Simulation summary

Formula	Space group	System	Theory	Remark	Result	expt.
B1 HfN	-	-	LDA	-	volume per atom 11.2 Å³/atom	volume = 11.53 Å³/atom (diffraction)
AsBaISn	Pmm2	-	PBE	-	volume per atom 50.9 Å³/atom	-
Na2Mg2SbAs	Pccm	2 + 2 superlattice	PET-MAD-S 1.6 (machine-learned potential)	-	incompressibility 30 GPa	-
GeNbSi3Ta2Zr	Pm	1 + 1 superlattice	LDA	doubtful: it includes the strain energy of another functional's geometry	formation enthalpy -0.38 eV atom⁻¹	-
MoNbS4	P-6m2	-	PBE+D3(BJ)	-	a 3.224 Å; unit-cell edge length c 11.95 Å; volumetric mass density 4.897 g/cm^3; ⟨dNN⟩ 2.432 Å; average distance d_avg from S to the 3 nearest atoms 2.432 Å	-
C2CdO6Zn	R32	2 + 2 superlattice	PBEsol	-	volume per atom 10.4 Å³/atom	-
Si2TiZr	P2_1/m	2 + 2 superlattice	WC	doubtful: it includes the strain energy of another functional's geometry	formation enthalpy -0.88 eV atom⁻¹	-
MoReW6	P2/m	2 + 2 superlattice	PW91	-	theoretical Eg 0.00 eV	-
GeSSeSn	Cm	4 + 4 superlattice	PBEsol	-	average distance d_avg from Se to the 6 nearest atoms 2.890 Å; average distance d_avg from S to the 6 nearest atoms 2.868 Å	-
Fe4PdRu	Cmme	2 + 2 superlattice	RPBE	doubtful: it includes the strain energy of another functional's geometry	formation enthalpy 0.07 eV atom⁻¹	-
S2W	-	sheet	rev-vdW-DF2	-	formation enthalpy -0.90 eV atom⁻¹	-
MoSe2Te2W	P-6m2	1 + 1 superlattice	optB88-vdW	-	effective mass of electrons 0.74 m0	-
Al3Ga3P2As4	Pmn21	2 + 2 superlattice	PBE	-	hole conductivity effective mass (directional harmonic mean) 0.188 m0	-
AgCl2Na	Pmmm	3 + 3 superlattice	PBEsol	-	formation enthalpy -1.13 eV atom⁻¹	-
FeNiB2	Pmn21	-	AM05	-	mean density of states in a window of roughly ±0.4 eV centred on EF 0.485 states/eV per atom	-
cubic perovskite CsF3Hg	-	-	SevenNet-l3i5 (machine-learned potential)	-	formation enthalpy -2.04 eV atom⁻¹	-
BiSbSe2Te	-	sheet	PBEsol	-	theoretical Eg 0.85 eV	-
BaAgAs	P63/mmc	-	PBE+rVV10L	-	volume per atom 27.7 Å³/atom	volume = 27.32 Å³/atom (diffraction)
AsSbSe2Te	-	sheet, two layers, turned 180°, Se over Se	r2SCAN	doubtful	ionization potential 5.50 eV	-
Li2Mg2BiAs	P21/m	4 + 4 superlattice	PET-OMat-S (machine-learned potential)	-	volume per atom 20.4 Å³/atom	-
Ga2SSe	-	sheet	r2SCAN	-	theoretical Eg 2.70 eV	-
SSeW	P-6m2	-	PET-OMAD-S+D3(BJ) (machine-learned potential)	-	volume per atom 17.6 Å³/atom	-
AlAsGaP	Pc	2 + 2 superlattice	HSE06	-	theoretical Eg 2.04 eV	-
Cd2SSe2Sn2Te	Pmm2	4 + 4 superlattice	r2SCAN	-	average distance d_avg from Cd to the 6 nearest atoms 2.908 Å	-
Th2P2SeS	P4mm	1 + 1 superlattice	r2SCAN	doubtful: the cells may differ in a second way, such as a distortion that only some of them made, so their differences needn't come from the stated change	mean density of states in a window of roughly ±0.4 eV centred on EF 0.283 states/eV per atom	-
BaO6SnSrTi	P4mm	1 + 1 superlattice	LDA	-	volume per atom 12.7 Å³/atom	-
GaInS2	-	sheet, two layers, turned 180°, S over a hollow	HSE06@PBE	doubtful	ionization potential 6.15 eV	-
Al2AsB2N2P	P3m1	1 + 1 superlattice	PBEsol	-	formation enthalpy -0.70 eV atom⁻¹	-
Ta2NbVC2	P3m1	1 + 1 superlattice	revPBE	-	mean density of states in a window of roughly ±0.4 eV centred on EF 0.448 states/eV per atom	-
AlBGaP4Sc	Pm	1 + 1 superlattice	PBE	-	volumetric mass density 2.991 g/cm^3; ⟨dNN⟩ 2.211 Å; a 5.912 Å; b 3.704 Å; unit-cell edge length c 7.007 Å; conventional-cell β 90.62 degrees	-
Bi2GdLaPt2	P-4m2	1 + 1 superlattice	PET-OMat-S (machine-learned potential)	-	volume per atom 27.1 Å³/atom	-
Janus SnSSe	P3m1	-	PET-MAD-S 1.6+D3(BJ) (machine-learned potential)	-	incompressibility 38 GPa	-